First-principles data

Q: What does PBE0@PBE give for SnHf3S8 (P-3m1, trigonal) (+3% biaxial strain in (0001), no Poisson relaxation)?
A: The computed smallest direct gap is 3.380 eV.

Task: estimate the r2SCAN+rVV10 result for CuPt-ordered In0.5Ga0.5As (under biaxial strain of -0.5% in the (0001) plane) (remark: doubtful: the gap is so narrow that the bands may be crossed or inverted).
Answer: computed smallest direct gap 0.111 eV
Experiment gives In0.5Ga0.5As (alloy, F-43m) a band gap of 0.72 eV (polycrystal, 300 K, direct, n = 5e16 to 2.5e18 cm-3, photoconductivity).

Task: estimate the r2SCAN result for Cd3Mg3SeTe5 (P3m1, trigonal) (under biaxial strain of +2.4% in the (10-10) plane).
Answer: computed smallest direct gap 1.004 eV

Task: estimate the LAK result for 3C-silicon carbide.
Answer: computed smallest direct gap 5.530 eV
In the lab, it shows a smallest direct gap of 6.0 eV (cubic, 300 K).

Task: estimate the HSE06@PBE result for ordered GeS0.25Se1.75 (C2, monoclinic) (under biaxial strain of +1.5% in the (010) plane).
Answer: computed smallest direct gap 2.733 eV

Task: estimate the PBE+D3(BJ) result for HgCs2F4 (I4/mmm, tetragonal) (under biaxial strain of +3% in the (001) plane).
Answer: computed smallest direct gap 3.607 eV

Task: estimate the HSE06 result for diamond cubic Si (Fd-3m).
Answer: computed smallest direct gap 3.329 eV
Experiment gives it a smallest direct gap of 3.4 eV (300 K).

Q: What does GW (G₀W₀@LDA) give for ZrGeO4 (zirconium germanate) (P-4m2, tetragonal)?
A: The computed smallest direct gap is 2.264 eV.

Task: estimate the LDA result for Ge6SeTe5 (Cm, monoclinic) (under biaxial strain of -1% in the (001) plane).
Answer: computed smallest direct gap 0.461 eV

Task: estimate the PBE result for Sn3HfO8 (Immm, orthorhombic) (keeping the HfTi3O8 lattice).
Answer: computed smallest direct gap 2.869 eV

Task: estimate the HSE06 result for an atomically thin sheet of PbP.
Answer: computed smallest direct gap 1.127 eV

Task: estimate the PBE0 result for Ga2Al3Sb5 (I-4m2) (at 6 GPa).
Answer: computed smallest direct gap 2.015 eV

Q: What does GFN1-xTB (tight binding) give for ordered Ge0.2Si0.8 (R-3m, rhombohedral) (-1.5% biaxial strain in (0001), no Poisson relaxation)?
A: The computed smallest direct gap is 0.938 eV.

Q: What does PBEsol give for ordered LuGa0.5Al0.5O3 (R3, rhombohedral) (keeping the In2GaAlO6 lattice)?
A: The computed smallest direct gap is 4.609 eV.

Task: estimate the HSE06@PBE result for mullite-type Al4Bi2O9 ([001]–[010] shear strain: +2.25%).
Answer: computed smallest direct gap 3.985 eV

Task: estimate the PBE result for delafossite copper indium oxide (R-3m, rhombohedral) (+2% biaxial strain in (0001), no Poisson relaxation).
Answer: computed smallest direct gap 0.528 eV

Q: What does r2SCAN give for Ti3Sr2BaO9 (P-3m1, trigonal) (under biaxial strain of +1.5% in the (0001) plane)?
A: The computed smallest direct gap is 2.305 eV.

Task: estimate the PBEsol result for wurtzite boron arsenide (under biaxial strain of -1% in the (0001) plane).
Answer: computed smallest direct gap 2.245 eV
Experimentally, unstrained BAs (zinc blende, F-43m) has a smallest direct gap of 4.12 eV (300 K, spectroscopic ellipsometry).

Q: What does HSE06@PBE give for Li3Sb (Fm-3m) (on the lattice of Li3Bi)?
A: The computed smallest direct gap is 2.515 eV.
Experiment gives Li3Sb (Fm-3m) a smallest direct gap of 3.1 eV (film, optical).

Task: estimate the GW (G₀W₀@LDA) result for SrTiO3 (strontium titanate) (R3m, rhombohedral).
Answer: computed smallest direct gap 3.949 eV
Experimentally, SrTiO3 (cubic perovskite, Pm-3m) has a smallest direct gap of 3.75 eV.

Task: estimate the rev-vdW-DF2 result for SbI3 (antimony triiodide) (P6_3, hexagonal) (-3.6% strain along [11-20], no Poisson relaxation).
Answer: computed smallest direct gap 1.281 eV
When unstrained SbI3 (R-3) is measured, the band gap is 2.3 eV.

Q: What does rev-vdW-DF2 give for GeBiSbTe4 (R3m, rhombohedral) (under uniaxial strain of +2.4% in the [1-100] direction)?
A: The computed smallest direct gap is 0.290 eV.
Experimentally, unstrained GeBiSbTe4 (trigonal, R-3m) has a band gap of 0.2 eV.

Q: What does HSE06@PBE give for Ge2In2O5 (P-3m1)?
A: The computed smallest direct gap is 1.307 eV.

Q: What does HSEsol give for ordered Al1.5Ga0.5O3 (R3, rhombohedral) (at 4 GPa)?
A: The computed smallest direct gap is 6.911 eV.
When Al1.5Ga0.5O3 (alloy, R-3c) is measured, the band gap is 7.88 eV (film, XPS energy-loss onset).

Task: estimate the r2SCANh result for AgK5Te3 (P-62m, hexagonal).
Answer: computed smallest direct gap 2.104 eV

Q: What does GLLB-SC give for Zr2HfGeO8 (Cm)?
A: The computed smallest direct gap is 6.441 eV.

Q: What does HSE06@PBE give for Ta2Ba2O7 (Imma, orthorhombic)?
A: The computed smallest direct gap is 5.023 eV.

Task: estimate the GW (G₀W₀@PBE) result for B3 aluminum phosphide.
Answer: computed smallest direct gap 4.391 eV
As measured, it has a smallest direct gap of 3.63 eV (zincblende, 4 K, optical).

Task: estimate the GW (G₀W₀@PBE) result for Cs2NaInCl6 (Fm-3m).
Answer: computed smallest direct gap 5.727 eV
In the lab, it shows an optical gap of 4.9 eV (powder, UV-vis absorption).

Q: What does HSEsol give for HfGeO4 (I-4m2)?
A: The computed smallest direct gap is 4.844 eV.

Q: What does HSE06@PBE give for HfAl2PbO6 (I-42m, tetragonal)?
A: The computed smallest direct gap is 4.630 eV.

Task: estimate the HSE06 result for In3Cu5O4 (Pm) (at 1.5 GPa) (remark: doubtful: the step to a band edge, which was taken from another method's bands, may not hold here).
Answer: computed smallest direct gap 0.660 eV